Calculated properties

crystal & symmetry & system & method & remark & result & lab value \\
\hline
ZrNAt & Pmmn & - & HSE06+D3(BJ) & - & formation energy from the elements -1.64 eV per atom & - \\
tetragonal VCu$_{2}$Ge & I4/mmm, tetragonal & - & MS-PBEl & - & DOS near E$_{F}$ (about ±0.2 eV) 0.813 states/eV per atom; Fermi-surface average of v$_{F}$ 3.655 10⁵ m/s & - \\
hexagonal Zr$_{2}$Sn & P6$_{3}$/mmc, hexagonal & - & AM05 & - & DOS near E$_{F}$ (about ±0.2 eV) 0.446 states/eV per atom & - \\
orthorhombic Mg$_{3}$Sb$_{2}$O$_{8}$ & Cmce, orthorhombic & - & WC & doubtful: it includes the strain energy of another functional's geometry & formation energy from the elements -1.90 eV per atom & - \\
BaGd2NiO5 & Immm & - & PBEsol & - & net magnetic moment μ 1.68 μB per atom & - \\
orthorhombic ZrNiAs & Cmcm, orthorhombic & +0.8% (001) biaxial strain & r2SCAN+D3(BJ) & - & distance from As to its farthest first-shell neighbor 2.228 Å; (001) out-of-plane strain -1.039 % & - \\
CrRh2 & Pnma & - & PBEsol & - & volume per atom 12.7 Å³/atom & - \\
orthorhombic PbGe$_{2}$SSe$_{2}$ & Imm2, orthorhombic & under 6 GPa pressure & PBEsol & doubtful & refractive index n (λ = 589 nm) 5.545 & - \\
tetragonal MnFe$_{3}$Ga$_{4}$ & P4/mmm, tetragonal & - & LDA & - & compression modulus 207 GPa & - \\
tetragonal Ca$_{3}$Ag$_{2}$Ga & P4/mmm, tetragonal & +1% (100) biaxial strain & LDA & - & DOS near E$_{F}$ (about ±0.2 eV) 0.615 states/eV per atom & - \\
monoclinic Ti$_{6}$AlGa$_{2}$N$_{3}$ & C2/m, monoclinic & ordered, space group C2/m, 33% unlike pairs & r²SCAN & - & formation energy from the elements -1.26 eV per atom & - \\
Rb2MgCdF6 & Fm-3m & - & PET-MAD-S 1.6 (machine-learned potential) & - & speed of sound (longitudinal, polycrystalline) 4.909 km s⁻¹; aggregate shear-wave velocity V$_{S}$ 2.663 km s⁻¹; Debye temperature derived from elastic moduli 358.2 K & - \\
tetragonal HfSnO$_{4}$ & P$\bar{4}$m2, tetragonal & under 12 GPa pressure & r²SCAN & - & m$_{h}$* (harmonic average over directions) 1.491 m_0 & - \\
monoclinic Ca$_{2}$LaInS$_{4}$ & P2/m, monoclinic & -1.2% (001) biaxial strain & r2SCAN0 & - & calculated band gap E$_{g}$ 1.12 eV & - \\
tetragonal CuBGeS$_{4}$ & I$\bar{4}$, tetragonal & - & WC & doubtful & m$_{h}$* (harmonic average over directions) 0.476 m_0 & - \\
tetragonal Hf$_{3}$Fe$_{2}$Ni & I4/mmm, tetragonal & ordered, space group I4/mmm, 56% unlike pairs & r²SCAN & - & mass density 12.68 g/cm³; average distance from each atom to its closest neighbor 2.691 Å; a 4.417 Å; c 18.96 Å & - \\
ThSi2-type YSi$_{2}$ & I4$_{1}$/amd, tetragonal & - & LDA & - & volume per atom 18.2 Å³/atom & YSi2 (P6/mmm): volume 17.53 Å³/atom (diffraction) \\
CaPdS2O & Cmcm & - & HSE06 & doubtful: it includes the strain energy of another functional's geometry & formation energy from the elements -0.94 eV per atom & - \\
cubic Nd$_{3}$GeN & Pm$\bar{3}$m, cubic & - & PBEsol & - & volume per atom 21.8 Å³/atom & - \\
orthorhombic CGe$_{2}$Si$_{5}$ & Pmm2, orthorhombic & - & SCAN+rVV10 & - & formation energy from the elements 0.22 eV per atom & - \\
cubic Cu$_{3}$SbS$_{4}$ & P$\bar{4}$3m, cubic & - & PET-MAD-S 1.6 (machine-learned potential) & - & speed of sound (longitudinal, polycrystalline) 2.714 km s⁻¹; aggregate shear-wave velocity V$_{S}$ 1.634 km s⁻¹; Debye temperature derived from elastic moduli 195.1 K & - \\
tetragonal Ni$_{2}$AuZn & I4/mmm, tetragonal & -0.75% (001) biaxial strain & r2SCAN-L & - & volume per atom 13.1 Å³/atom & - \\
tetragonal Ti$_{3}$Co$_{5}$Al$_{2}$ & P4/mmm, tetragonal & ε$_{biax}$ = +2.4% in the (001) plane, all other strains zero & r²SCAN & doubtful & net magnetic moment μ 0.32 μB per atom & - \\
rhombohedral C$_{4}$Cl$_{3}$CoO$_{4}$Ge & R3, rhombohedral & under 1 GPa pressure & SevenNet-l3i5+D3(BJ) (machine-learned potential) & - & frequency of the lowest Γ-point optical mode (negative values denote imaginary frequencies) 54.30 cm⁻¹ & - \\